First-principles data

We ran PBE+D3 on the cesium indium chloride CsInCl3 (No. 87) and found that its calculated smallest valence-to-conduction band separation at the same k-point is 1.96 eV. Experiment gives CsInCl3 (I4/m) an optical gap of 3.0 eV (charge-ordered distorted double perovskite, 300 K, optical absorbance). When Bi4GeTe7 (No. 164) is calculated with HSEsol, the calculated smallest valence-to-conduction band separation at the same k-point is 0.88 eV. In the lab, Bi4GeTe7 (P-3m1) shows a band gap of 0.17 eV (layered, alternating Bi2Te3 quintuple and GeBi2Te4 septuple layers, PbBi4Te7 type, single crystal, 23 K, ARPES). We ran PBE0 on AgGaTe2 (I-42d) and found that its calculated smallest valence-to-conduction band separation at the same k-point is 1.79 eV. In experiments on it, the band gap is 1.36 eV. When the cadmium antimonide CdSb (No. 61) (at the r2SCAN+rVV10 geometry) is calculated with HSE06 with spin-orbit coupling, the calculated smallest valence-to-conduction band separation at the same k-point is 0.78 eV. When CdCl2-type CoCl2 (R-3m) (on the r2SCAN+U+rVV10 structure) is calculated with HLE17, the calculated smallest valence-to-conduction band separation at the same k-point is 2.28 eV. Experiment gives it an optical gap of 3.35 eV (single crystal, charge-transfer absorption edge). When cubic Hf3N4 is calculated with rev-vdW-DF2, the calculated smallest valence-to-conduction band separation at the same k-point is 1.07 eV. When it is measured, the band gap is 1.8 eV (cubic (c-Hf3N4)). We ran PBE0 on orthorhombic EuF3 and found that its calculated smallest valence-to-conduction band separation at the same k-point is 5.79 eV. We ran LC-ωPBE on γ-CsPbI3 (No. 62) (at the r2SCAN+rVV10 geometry) and found that its calculated smallest valence-to-conduction band separation at the same k-point is 6.35 eV. When NaLiHSiB3O8 (No. 14) is calculated with HSE06+D3, the calculated smallest valence-to-conduction band separation at the same k-point is 7.31 eV. When In2BP3O12 (P63/m) (on the r2SCAN structure) is calculated with B3LYP, the calculated smallest valence-to-conduction band separation at the same k-point is 6.29 eV. We ran r2SCANh on CsSbS2 (No. 14) (at the r2SCAN+rVV10 geometry) and found that its calculated smallest valence-to-conduction band separation at the same k-point is 2.87 eV. When ZnSeO3 (No. 61) is calculated with r2SCAN0, the calculated smallest valence-to-conduction band separation at the same k-point is 6.96 eV. When diaspore (AlO(OH)) (No. 62) is calculated with r2SCANh, the calculated smallest valence-to-conduction band separation at the same k-point is 7.56 eV. When Ba5(BO3)3F (No. 62) is calculated with B3LYP, the calculated smallest valence-to-conduction band separation at the same k-point is 5.75 eV. Experiment gives it an optical gap of 5.42 eV (orthorhombic, Sr5(BO3)3F type, single crystal, 80 K, optical absorption). We ran vdW-DF-cx on the aluminum tungsten oxide Al2W3O12 (No. 60) and found that its calculated smallest valence-to-conduction band separation at the same k-point is 4.57 eV. When CdSnP2 chalcopyrite (at the r2SCAN+rVV10 geometry) is calculated with r2SCAN0, the calculated smallest valence-to-conduction band separation at the same k-point is 2.03 eV. Measurements on it find a band gap of 1.17 eV (chalcopyrite, direct, lowest interband transition A). We ran HSE06 hybrid DFT on K2NiF4-type Sr2RuO4 and found that its calculated smallest valence-to-conduction band separation at the same k-point is 1.56 eV. We ran PBE0 on half-Heusler HfPdSn (No. 216) and found that its calculated smallest valence-to-conduction band separation at the same k-point is 2.40 eV. We ran B3LYP on KSbSe2 (P-1) (on the r2SCAN+rVV10 structure) and found that its calculated smallest valence-to-conduction band separation at the same k-point is 2.53 eV. When rock-salt LiCl (No. 225) is calculated with r2SCAN0, the calculated smallest valence-to-conduction band separation at the same k-point is 9.12 eV. In experiments on LiCl (Fm-3m), the band gap is 9.4 eV (rock salt, mostly low-temperature values). We ran HSE06 hybrid DFT on cryolite (Na3AlF6) and found that its calculated smallest valence-to-conduction band separation at the same k-point is 9.18 eV. We ran r2SCANh on AsSeI (P21/c) (on the r2SCAN+rVV10 structure) and found that its calculated smallest valence-to-conduction band separation at the same k-point is 2.16 eV. When Cs2ZnGe3Se8 (No. 19) (at the r2SCAN+rVV10 geometry) is calculated with B3LYP (remark: it relaxed far from the starting structure), the calculated smallest valence-to-conduction band separation at the same k-point is 2.64 eV. Measurements on it find a band gap of 2.31 eV (orthorhombic). When orthorhombic CsPbBr3 (at the r2SCAN+rVV10 geometry) is calculated with G0W0 from r2SCAN, plus r2SCAN's shift by spin-orbit coupling, the calculated smallest valence-to-conduction band separation at the same k-point is 2.56 eV. When the niobium iodide NbI5 (No. 2) (at the r2SCAN+rVV10 geometry) is calculated with B3LYP (remark: it relaxed far from the starting structure), the calculated smallest valence-to-conduction band separation at the same k-point is 1.79 eV. We ran DD-RSH-CAM with spin-orbit coupling on Cs2In2(Te4O10)(TeO3)2 (No. 2) (r2SCAN-optimized structure) and found that its calculated smallest valence-to-conduction band separation at the same k-point is 5.86 eV. When Cu2O(SO4) (C2/m) is calculated with HSE06+D3, the calculated smallest valence-to-conduction band separation at the same k-point is 3.54 eV. We ran an optimally tuned hybrid with spin-orbit coupling on Ag2In2GeSe6 (Cc) (on the r2SCAN+rVV10 structure) and found that its calculated smallest valence-to-conduction band separation at the same k-point is 1.68 eV. In the lab, it shows a band gap of 1.55 eV (300 K, optical absorption edge). We ran HSE06 hybrid DFT on La4FeSb2Se10 (No. 57) and found that its calculated smallest valence-to-conduction band separation at the same k-point is 1.84 eV. When zinc-blende CuCl is calculated with r2SCAN+D3, the calculated smallest valence-to-conduction band separation at the same k-point is 1.01 eV. Experiment gives CuCl (F-43m) a band gap of 3.4 eV. When sillenite-type Bi12GeO20 (r2SCAN-optimized structure) is calculated with G0W0 from r2SCAN, plus r2SCAN's shift by spin-orbit coupling, the calculated smallest valence-to-conduction band separation at the same k-point is 3.77 eV. We ran r2SCAN meta-GGA on cubic RbBH4 (No. 216) and found that its calculated smallest valence-to-conduction band separation at the same k-point is 6.60 eV.